BaFe2(PO4)2 in P1, No. 1 was studied in r2SCAN+U, where its cell volume per atom equals 12.4 Å^3/atom. Fe2SiO4 (iron orthosilicate) in C2/m, No. 12 was studied in r²SCAN, where its cell volume per atom equals 9.5 Å^3/atom. Experiment gives Fe2SiO4 (Pnma) a volume of 10.94 Å³/atom (153 K, diffraction). TiNb4Te2Se6 in P63/mmc, No. 194 was studied in PBEsol, where its cell volume per atom equals 20.7 Å^3/atom. Within r2SCAN+rVV10, BaIrTe3 in Pnma, No. 62 is found to have a cell volume per atom of 29.9 Å^3/atom. MgZn3Se4 in I-42m, No. 121 was studied in r²SCAN, where its cell volume per atom equals 23.6 Å^3/atom. Within r2SCAN+rVV10, NiP2Se7 in C2/m, No. 12 is found to have a cell volume per atom of 25.6 Å^3/atom. Within r2SCAN+rVV10, IrTaO5 in Pnma, No. 62 is found to have a cell volume per atom of 10.1 Å^3/atom. CrRhS3 in R-3, No. 148 was studied in r2SCAN+rVV10, where its cell volume per atom equals 16.5 Å^3/atom.